C5H6N2O2S (P-1): calculated and measured properties

Volume: calculated: r²SCAN+rVV10 9.63 Å³/atom | lab: 10.03 Å³/atom (100 K, diffraction); 10.35 Å³/atom (123 K, diffraction)